Simulation summary

crystal	space group	theory	c12 [GPa]	c44 [GPa]	maximum spin magnetic moment on a single atom [Bohr magnetons]	Poisson's ratio (Voigt–Reuss–Hill average)	polycrystalline longitudinal sound velocity [km s⁻¹]	polycrystalline shear wave velocity [km s⁻¹]	experimental value
beta-cobalt	-	PBEsol	198.4	169.0	1.732	0.289	6.600	3.592	C12 = 160 GPa (298 K), C44 = 92 GPa (298 K), Poisson's ratio = 0.337 (β (fcc), 298 K); Co (P63/mmc): longitudinal speed of sound = 5.73 km/s (298 K); Co (cubic close-packed (fcc), nanocrystalline, Fm-3m): ordered moment = 1.8 μB (film, 21.6 nm, for Co, 300 K, SQUID magnetometry); Co (hcp, P63/mmc): transverse speed of sound = 3037 m/s (polycrystal)
bcc iron	Im-3m	PBEsol	164.1	123.2	2.086	0.296	6.382	3.435	C12 = 146 GPa (single crystal, derived from measured Young's and shear moduli), C44 = 116 GPa (α, 298 K), ordered moment = 2.2 μB (bcc, for Fe, 0 K, neutron diffraction), Poisson's ratio = 0.291 (bcc), longitudinal speed of sound = 5.96 km/s (bulk (plate) velocity), transverse speed of sound = 3.23 km/s (293 K, isotropic solid)
Ni	Fm-3m	PBEsol	184.0	149.4	0.628	0.296	6.290	3.386	C12 = 150 GPa (rounded values), C44 = 123.5 GPa (fcc, single crystal, 300 K, adiabatic), ordered moment = 0.62 μB (for Ni, neutron scattering), Poisson's ratio = 0.3 (fcc, 298 K), longitudinal speed of sound = 6.04 km/s (polycrystal, 295 K), transverse speed of sound = 2.972 km/s (commercially pure)